Ni3HgN in Pm-3m, no. 221 | DFT (r2SCAN) | theoretical band gap 0.00 eV
Rh2Ir3 in I4/mmm | DFT (r2SCAN) | bulk modulus K 340 GPa
TaNi12Si3 in Im-3m, no. 229, temperature: 1600 | PET-MAD, by classical dynamics at 300 K | linear thermal expansion coefficient at 300 K from molecular dynamics with a universal interatomic potential 13.5 ppm/K
Zr2SnO5 in P21/c | hybrid DFT (HSE06) | ΔEf -2.99 eV atom⁻¹
Bi2Ge3Te6 in C2/m, no. 12 | r²SCAN+D4 | magnetization M 0.00 μ_B/atom
Ag3Au6Zn in P21/m, no. 11 | DFT (r2SCAN) | ΔEf -0.10 eV atom⁻¹
ReIrPt in Pnma, no. 62 | r²SCAN+rVV10 | volume 14.6 Å³ per atom
Ta6Mo5Pt in Immm | DFT (r2SCAN) | shear elastic modulus 107 GPa | tensile modulus 280 GPa
Ti2SnB2 in P-6m2, no. 187 | DFT (r2SCAN) | ΔEf -0.81 eV atom⁻¹
ordered Cs0.5Li0.5Ni6SbO9 in P1, no. 1 | r²SCAN+U | ΔEf -1.40 eV atom⁻¹
VAlSi10C12 in P-42m | DFT (r2SCAN) | ΔEf -0.22 eV atom⁻¹
Si5O4N4 in Pmc21, no. 26 | DFT (r2SCAN) | bulk modulus K 155 GPa
Cu3O4 in C2/m, no. 12 | r²SCAN+U+rVV10 | volumetric mass density 5.92 g cm⁻³ | total density of states (TDOS) at EF 0.161 per eV per atom
CaLaO2 in R-3m, no. 166 | r²SCANh | volume 15.3 Å³ per atom
ZnBe3Te4 in P-43m, no. 215 | DFT (r2SCAN) | magnetization M 0.00 μ_B/atom
KHgF3 in Pnma, no. 62 | DFT (r2SCAN) | volume 17.2 Å³ per atom [experimental value: KHgF3 (Cmmm): volume 17.15 Å³/atom (diffraction)]
HfGeO4 in P21/c | hybrid DFT (HSE06) | theoretical band gap 5.31 eV
K4P2O6·4H2O in Cc | DFT (r2SCAN) | theoretical band gap 5.09 eV
ordered Ga0.2Al0.8As in I-4, no. 82 | hybrid DFT (HSE06) | theoretical minimum vertical gap between the valence and conduction bands 2.55 eV | theoretical SOC-corrected band gap 1.96 eV
Sc5ZrGe3Se3 in Cm, no. 8 | hybrid DFT (HSE06) | magnetization M 0.00 μ_B/atom
AuBe5-type ZrNi5 | DFT (r2SCAN) | volumetric mass density 8.70 g cm⁻³ | energy above the convex hull of competing phases 0 meV atom⁻¹ | cohesion energy 5.13 eV atom⁻¹ | total density of states (TDOS) at EF 0.68 per eV per atom
Mg3Rh2F12 in P-421m, no. 113, (110) facet | DFT (r2SCAN) | intramolecular bond distance in adsorbed CO 1.129 Å
ReBr3 in R-3m | r²SCAN+rVV10 | volume 29.8 Å³ per atom
Ga3AsS3 in Pmn21, no. 31 | r²SCAN+rVV10 | ΔEf -0.68 eV atom⁻¹
TbNiGa4 in Cmcm, no. 63, (010) facet, treated as non-magnetic | DFT (r2SCAN) | specific surface energy 1.17 J m⁻²
Be2SiC2 in P-4m2, no. 115 | DFT (r2SCAN) | volumetric mass density 2.85 g cm⁻³ | energy above the convex hull of competing phases 44 meV atom⁻¹ | cohesion energy 5.75 eV atom⁻¹
ordered Mg0.5Cd0.5SnAs2 in I-4, no. 82 | DFT (r2SCAN) | shear elastic modulus 25 GPa | tensile modulus 66 GPa
Ta14W14O76Te in R3 | r²SCAN+rVV10 | volume 15.7 Å³ per atom
AgBO2 in Cc | r²SCANh | volume 14.5 Å³ per atom
BaCuInS3 in Pmn21, no. 31 | r²SCAN+rVV10 | shear elastic modulus 15 GPa | tensile modulus 41 GPa
MgHf7O6N6 in Pa-3 | hybrid DFT (HSE06) | theoretical minimum vertical gap between the valence and conduction bands 3.23 eV
TiV4MoO9 in P3 | hybrid DFT (HSE06) | ΔEf -2.65 eV atom⁻¹